1. K6Li2MnMo6O24·12H2O (R-3m): r2SCAN+U+rVV10 density 2.93 g/cc, formation energy ΔE_cp relative to the most competing phases 6 meV per atom
2. tetragonal Sc2Fe (I4/mmm): r2SCAN modulus of rigidity 44 GPa, Young's modulus 109 GPa
3. MnSc2O4 (Fd-3m), (100) surface: r2SCAN specific surface energy 1.29 J/m^2
4. tetragonal CuZn2AlSe4 (I-42m): r2SCAN E_form -0.80 eV per atom
5. Hf2N (Pnnm): r2SCAN bulk modulus B 200 GPa
6. monoclinic AsSe2 (P2_1): AMSET (on r2SCAN's bands) electron mobility (μ_e) of the cell's absorber 65.4 cm² V⁻¹ s⁻¹, hole mobility (μ_h) of the cell's absorber 20.4 cm² V⁻¹ s⁻¹
7. monoclinic CaSc2Te4 (P2/m): r2SCAN+rVV10 bulk modulus B 40 GPa
8. cubic Ba3Ta4O12 (Im-3m): r2SCAN E_form -3.21 eV per atom
9. B19 MoIr, j: 0.0, double counting: fixed, bands: r2scan, kelvin: 600: r2SCAN+DMFT at 600 K with J = 0 eV and a fixed double counting DMFT magnetic-ion character of the band-edge states (lesser of the two edge values, 0 if there is no gap or a broad band defines it) 0.00 %
10. monoclinic Cd2Ge2As3P(1 0 1) surface (C2): r2SCAN specific surface energy 0.62 J/m^2
11. orthorhombic BaCl2 (Pnma): r2SCAN net magnetic moment μ 0.00 μB per atom
12. ThPd3 (Pm-3m), (111) surface: r2SCAN specific surface energy 1.10 J/m^2
13. tetragonal LiBeAs (P4/nmm): DD-RSH-CAM with spin-orbit coupling calculated excess of the smallest direct bandgap over the fundamental bandgap at the DD-RSH-CAM level 0.33 eV
14. Mn2SiB2 (P4/mbm): r2SCAN V/N 8.8 Å3/atom
15. cubic antiperovskite Ba3SnO: r2SCAN+rVV10 density 5.65 g/cc, formation energy ΔE_cp relative to the most competing phases -69 meV per atom, cohesive energy of the solid 4.27 eV per atom, density of states at the Fermi level 0.02 per eV per atom
16. cubic Li2AgSb (F-43m): HSE06 calculated minimum direct energy gap 0.84 eV
17. tetragonal VMo2O6 (P4_2/mnm): r2SCANh calculated bandgap 0.00 eV
18. hexagonal Tm5Ir19P12 (P-62m): r2SCAN modulus of rigidity 67 GPa, Young's modulus 183 GPa
19. osarsite (OsAsS) (P2_1/c): r2SCAN modulus of rigidity 129 GPa, Young's modulus 313 GPa
20. Li2CaSiO4 (I-42m), (114) surface: r2SCAN specific surface energy 1.30 J/m^2
21. monoclinic Ca2BiMnO6(0 1 1) surface (P2_1/c): r2SCAN specific surface energy 0.70 J/m^2
22. hexagonal Tc3Ni (P6_3/mmc): r2SCAN net magnetic moment μ 0.00 μB per atom
23. monoclinic Mg2Cd3TeS4 (C2): r2SCAN E_form -1.04 eV per atom
24. tetragonal perovskite potassium chromium trifluoride: r2SCAN+U V/N 14.7 Å3/atom [experiment: volume = 14.69 Å³/atom (diffraction)]